DFT results

HSE06 gives the (10-10) surface of GdPdSb (space group P63mc) (7.9 Å film) an ionization potential of 4.49 eV.
ωB97X predicts that SrMg5Se5S (space group Cm) (remark: doubtful: it includes the strain energy of another functional's geometry) has a formation energy referenced to the C2/m phases of SrMg5Se6 and SrMg5S6 of 7.717 meV per atom.
r²SCAN gives YbH2O2Cl (space group P21/m) a V/N of 11.7 A^3/atom. In the lab, it shows a volume of 11.44 Å³/atom (141 K, diffraction).
vdW-DF-C09 predicts that La substituting for Ba in Ba2ZrFeO6 (space group Fm-3m) (1 in 6) has an electronic density of states near the Fermi level (within about 0.4 eV) of 0.332 states/eV per atom, a spin polarization near the Fermi level of -97.58 %, a total spin magnetic moment of the cell of 5.003 μB and a largest local magnetic moment (spin contribution) of 1.434 μB.
r²SCAN+SOC predicts that a Hf-on-Ta substitution in TaNb2Ge6 (tantalum niobium germanide) (space group C222) (1-in-4 replacement) has an electronic density of states near the Fermi level (within about 0.4 eV) of 0.313 states/eV per atom.
PET-MAD-S 1.6 (machine-learned potential) predicts that P substituting for S in Pb7S2Se5 (space group C2/m) (1 in 6) has a ΔE_sub of 1.42 eV.
r²SCAN gives a neutral Li interstitial defect in alpha-PbCl2-type MnF2 (24-atom simulation cell, Mn-rich chemical potentials) (remark: not the ground state) an E_f of 1.55 eV.
GGA-PBEsol gives a Co-on-Ir substitution in BaIrNiCu intermetallic (space group R3m) (1-in-8 replacement) a ΔE_sub of 0.78 eV.
SCAN+rVV10 gives a neutral Ge vacancy defect (site 5 of 6) in Sn2Si2Ge3 (space group P1) (simulation box of 42 atoms) a calculated energy separation between the highest filled and lowest empty states of 0.000 eV.
r²SCAN gives Pd4AgAu2 intermetallic (space group C2/c) an electronic density of states near the Fermi level (within about 0.4 eV) of 0.987 states/eV per atom and a formation energy referenced to the Immm phases of Pd4Au3 and Pd4Ag3 of -8.203 meV per atom.
HSE06 predicts that Ti2Au2AlIn intermetallic (space group Amm2) has a formation energy referenced to the P63/mmc phases of TiAuAl and TiAuIn of 26.52 meV per atom.
LDA predicts that BaScAuTe3 (barium scandium gold telluride) (space group Cmcm) (remark: doubtful: it includes the strain energy of another functional's geometry) has a formation energy per atom of -1.15 eV/atom.
r²SCAN gives a neutral P vacancy (4-fold site) in LiAuP2 (space group Cc) (32-atom cell) a calculated largest energy gap near the Fermi level of 0.654 eV and a calculated energy separation between the highest filled and lowest empty states of 0.000 eV.
r²SCAN gives a (110)-oriented surface of La4PdAg3 intermetallic (space group P4/mmm) (thickness t = 13.2 Å) (remark: doubtful) an electronic density of states near the Fermi level (within about 0.2 eV) of 0.890 states/eV per atom.
HSE06 gives a (0001)-oriented surface of RhPd3As8 (rhodium palladium arsenide) (space group R-3) (thickness t = 6.9 Å) (remark: doubtful: the cells may differ in a second way, such as a distortion that only some of them made, so their differences needn't come from the stated change) an electronic density of states near the Fermi level (within about 0.2 eV) of 0.370 states/eV per atom.
HSE06 predicts that the (110) surface of Bi4S3Se3 (space group Pmc21) (7.8 Å film) has an ionization potential of 5.81 eV.
vdW-DF-cx predicts that a neutral B vacancy in Al3B2As5 (space group Cm) (30-atom cell, from the pure elements) (remark: doubtful: it includes the strain energy of another functional's geometry) has an E_f of 1.47 eV.
GGA-PBEsol predicts that neutral interstitial Ca in Ca6MgGa intermetallic (space group I4/mmm) (simulation box of 32 atoms) (remark: doubtful: a label or description may not fit the structure that was computed) has an electronic density of states near the Fermi level (within about 0.4 eV) of 0.969 states/eV per atom.
LDA gives Zn substituting for Cu (next to 8 Al and 4 Cu) in AgCu2Al4 (space group I4mm) (1 in 10) (remark: doubtful: it includes the strain energy of another functional's geometry) a ΔE_sub of 0.39 eV.
HSE06 predicts that the (001) surface of Pt2AuAg8 (space group C2/m) (6.1 Å film) has an electronic density of states near the Fermi level (within about 0.2 eV) of 0.244 states/eV per atom.
HSE06 predicts that HfZn3AlGa2 intermetallic (space group C2/m) has a longitudinal wave speed c_L in a polycrystal of 4.659 km/s, a S-wave velocity of the polycrystalline material of 2.742 km/s and a Debye temperature from elastic wave velocities of 343.8 K.
GGA-PBEsol predicts that ZrNbMn4 intermetallic (space group P-3m1) has a formation energy per atom of -0.21 eV/atom.
SevenNet-l3i5 (machine-learned potential) predicts that Mg3Sc5MnSi6 (magnesium scandium manganese silicide) (space group Amm2) (dopants on nearby sites) has a pair association energy (negative favors association) of -0.202 eV.
r²SCAN+D3(BJ) predicts that LaSc3H4I8 (space group Imm2) has a V/N of 25.3 A^3/atom.
GGA-PBEsol predicts that Zr3ZnN (space group Cmcm) has an electronic density of states near the Fermi level (within about 0.2 eV) of 0.647 states/eV per atom.
HSE06 predicts that a neutral Co vacancy defect in MoIr2Co intermetallic (space group Amm2) (simulation box of 32 atoms) has an electronic density of states near the Fermi level (within about 0.4 eV) of 0.425 states/eV per atom, a spin polarization near the Fermi level of 11.15 %, a total spin magnetic moment of the cell of 11.69 μB and a largest local magnetic moment (spin contribution) of 2.136 μB.
GGA-PBEsol gives a (11-20)-oriented surface of LaIrZn intermetallic (space group P-6m2) (thickness t = 10.8 Å) a specific surface energy of 1.24 J/m2.
HSE06 gives B3 BeS a calculated energy band gap of 4.08 eV. When it is measured, the band gap is 5.5 eV.
GGA-PBEsol gives Hf5Rh4Cu intermetallic (space group P4/mmm) (remark: without LO-TO splitting) a top zone-centre optical mode of 166 1/cm.
GGA-PBEsol gives N substituting for S in a sheet of TaS2 (12.5% N) an electronic density of states near the Fermi level (within about 0.4 eV) of 0.369 states/eV per atom.
N12-SX predicts that a (110)-oriented surface of SrSiAs2 (space group I-42d) (thickness t = 5.0 Å) has a calculated minimum direct band gap of 1.976 eV.
GGA-PBEsol predicts that BaZrNb2O8 (barium zirconium niobium oxide) (space group P-3m1) has a calculated minimum direct band gap of 4.109 eV.